NdSc3O8 (Cm); HSE; net magnetization 0.25 μ_B/atom
PbCdBr₂I₂ (C2/m), V_Pb[0], 36 atoms per supercell; r2SCAN+D3(BJ); average displacement of first-nearest-neighbor atoms away from the defect site -0.015 Å; maximum change in position of a host atom 0.212 Å
TiRuAgAl (I4̄m2); BEEF-vdW; calculated band gap E_g 0.00 eV
SmScSi (I4/mmm); MACE-MPA-0 (machine-learned potential); cell volume per atom 23.7 A^3/atom [expt.: volume = 23.48 Å³/atom (diffraction)]
cobalt distannide (I4/mcm), Ru_Co, 1 of 8 replaced; r²SCAN; ΔE_sub -0.71 eV
(0001)-oriented TaNb₂Co₉ surface (R3̄m), slab thickness = 6.2 Å; SOGGA; electron work function 4.81 eV
(112̄0)-oriented CaBe₂P₂ surface (P3̄m1), slab thickness = 9.3 Å; WC; electron affinity χ 2.79 eV
(101̄0)-oriented TaMnGe surface (P6̄2m), slab thickness = 5.6 Å; HSE12s; calculated band gap E_g 0.00 eV
hcp elemental silver (P6₃/mmc), Sb_Ag, 5.56% Sb substitution; rSCAN; N(E) within ~0.4 eV of E_F 0.276 states/eV per atom
CaMgAu4In2 (R-3m); PET-OMat-S (machine-learned potential) (remark: without LO-TO splitting); highest optical phonon frequency at Γ 231 cm^-1
Ga₅AlN₅As (P3), V_N[0] (site 3 of 3), 36 atoms per supercell; rMS-RPBEl (remark: doubtful: the cell isn't fully relaxed); total magnetization of the cell 0.926 μ_B; largest on-site spin moment 0.218 μ_B
LiCa₃SbO₆ (R3̄c), Sn_Sb, 1 of 4 replaced; GGA-PBEsol; total magnetization of the cell 0.960 μ_B; largest on-site spin moment 0.068 μ_B
Ti₂Pd₂InSb (Fdd2), V_Ti[0], 24 atoms per supercell; HSE (remark: doubtful: the moment doesn't fit the electron count, so bands are partly filled on this k-mesh); calculated electronic gap between occupied and empty levels 0.000 eV; total magnetization of the cell 1.75 μ_B; largest on-site spin moment 0.647 μ_B
YOs₃B₂ (P6/mmm), Os_Y[0], 36 atoms per supercell; r²SCAN; N(E) within ~0.4 eV of E_F 0.527 states/eV per atom
MgZn₇O₈ (I4̄2m), P_O (next to 4 Zn), 1 of 16 replaced; HSE03 (remark: doubtful); calculated largest E_g near the Fermi energy 0.447 eV; total magnetization of the cell 1 μ_B; largest on-site spin moment 0.299 μ_B
(112̄0)-oriented SrPtO₃ surface (R3̄), slab thickness = 11.1 Å; r²SCAN; IP 4.72 eV
Co₃GaC (Pm3̄m), Al_Ga, 1 of 7 replaced; r²SCAN; N(E) within ~0.4 eV of E_F 0.717 states/eV per atom
Pd₂In₃ (P3̄m1); DFT-LDA; N(E) within ~0.4 eV of E_F 0.275 states/eV per atom
Ir₃Co (Pmmm), Co_Ir[0] (next to 2 Co and 10 Ir), 32-atom host supercell, Ir-rich regime; r²SCAN; E_form 0.10 eV
BaInTeO6 (P312), (11-20) surface, 5.5 Å film; MS0; N(E) within ~0.2 eV of E_F 1.193 states/eV per atom
(110)-oriented iron tetranitride surface (P1̄), slab thickness = 3.6 Å; HSE; electron affinity χ 4.11 eV
CaZn₄Si₃ (P4/mmm), V_Zn[0], 32 atoms per supercell; HSE; N(E) within ~0.4 eV of E_F 0.188 states/eV per atom
CaMg6Zn6 (P6/mmm); r2SCAN+SOC; N(E) within ~0.4 eV of E_F 0.293 states/eV per atom
FeSi2 (Cmce), W substituting for Fe (site 1 of 2), 12.5% W; WC (remark: doubtful); calculated largest E_g near the Fermi energy 0.312 eV [expt.: undoped FeSi2 (orthorhombic β, Cmce): band gap = 0.85 eV (298 K, direct)]
CdSbP (C2); GGA-PBEsol (remark: without LO-TO splitting); highest optical phonon frequency at Γ 417 cm^-1
Zn₄SSe₂Te (Amm2), In_Zn (next to 2 Se and 2 Te), 1 of 16 replaced; PET-MAD-S 1.6 (machine-learned potential); ΔE_sub 0.89 eV
(110)-oriented TiIrCoAl surface (P4mm), slab thickness = 6.4 Å; HSE03; N(E) within ~0.2 eV of E_F 0.482 states/eV per atom
Ta₄Ga₂N (Pbam); HSE (remark: doubtful: it includes the strain energy of another functional's geometry); ΔE_f -0.56 eV per atom
SrAg₂Si₂ (I4/mmm), V_Sr[0], 25-atom supercell, referenced to the pure elements; GGA-PBEsol; E_form 3.93 eV
CaAg3Ga3 (P21/m), (010) surface, 8.7 Å film; HSE (remark: doubtful: it includes the strain energy of another functional's geometry); specific surface energy 0.73 J/m2
rhombohedral KNbO3 (R3m); r²SCAN; cell volume per atom 13.0 A^3/atom [expt.: KNbO3 (P4mm): volume = 12.98 Å³/atom (diffraction)]
rock-salt gallium(III) nitride; AM05; calculated largest E_g near the Fermi energy 0.584 eV; calculated electronic gap between occupied and empty levels 0.584 eV [expt.: GaN (wurtzite, P63mc): band gap = 3.39 eV (298 K)]